formula  space group  case  method  remark  volume per atom [Å3/atom]  measured
YAu5 intermetallic  No. 216  -  AM05+U  -  19  -
lutetium scandate  No. 11  -  r2SCAN+rVV10  -  12  -
Ge3Pb3C2  R3m  -  HSE  -  22  -
thallium(I) chloride  No. 63  -  rVV10  -  30  TlCl (Pm-3m): volume = 29.68 Å³/atom (diffraction)
lanthanum yttrium aluminum nitride LaY2AlN  No. 123  -  PET-OMAD-S (machine-learned potential)  -  23  -
IrPdCuGa intermetallic  No. 216  -  PET-OMAD-S (machine-learned potential)  -  13  -
Ga2CS  No. 115  -  GGA-PBEsol  doubtful: two programs disagree under PBEsol  16  -
hexagonal diamond silicon  No. 194  +1% (11-20) biaxial strain  SCAN  -  20  unstrained Si (Fd-3m): volume = 20.02 Å³/atom (diffraction)